Computed values

Experiment gives unstrained FeCo2Ge (Fm-3m) a saturation moment per atom of 1.525 μB (polycrystal, magnetometry). DFT (r2SCAN) gives full-Heusler FeCo2Ge ([111] axis strained by +1.6%, remaining dimensions unchanged) a magnetic moment of 1.50 Bohr magnetons per atom. DFT (LDA) gives tetragonal Mg2YFe2 in I4/mmm a volume of 17.8 Å³ per atom. DFT (r2SCAN) predicts that tetragonal CrRh2Sn in I4/mmm (uniaxial [110] strain of +1%) has a volume of 15.2 Å³ per atom. hybrid DFT (HSE06) predicts that orthorhombic titanium orthosilicate in Pnc2 (remark: without LO-TO splitting) has a highest Γ-point phonon frequency of 887 cm^-1. hybrid DFT (HSE06) predicts that tetragonal BaGaAlS4 in P4/nbm has a volume of 26.0 Å³ per atom. DFT (r2SCAN) predicts that MoCd4 in Im-3m (on the lattice of MoIn4) has an average DOS within approximately ±0.2 eV of the Fermi level of 0.775 states/eV per atom, a spin polarization ratio near the Fermi energy of -25.91 % and a largest on-site spin moment of 1.998 μ_B. rVV10 predicts that triclinic CuAgS4O10 in P-1 has a volume of 15.1 Å³ per atom. DFT-PBEsol gives tetragonal Sc2HfZn in P4/mmm a K_0 of 80 GPa. vdW-DF-cx gives trigonal Pt2LiB in P-3m1 an average DOS within approximately ±0.2 eV of the Fermi level of 0.277 states/eV per atom and a mean Fermi velocity ⟨v_F⟩ of 5.651 10⁵ m/s. SG4 predicts that BaPbHf2O6 in Imm2 has a harmonic mean of the directional hole effective masses of 1.110 m_e. As measured, unstrained TaNO (C2/m) has a volume of 13.51 Å³/atom (diffraction). DFT (r2SCAN) predicts that monoclinic TaNO in C2/m (uniaxial [001] strain of -4.5%) has a volume of 13.2 Å³ per atom. DFT (r2SCAN) gives trigonal Lu3As2Bi in P-3m1 an E_form of -1.42 eV atom⁻¹.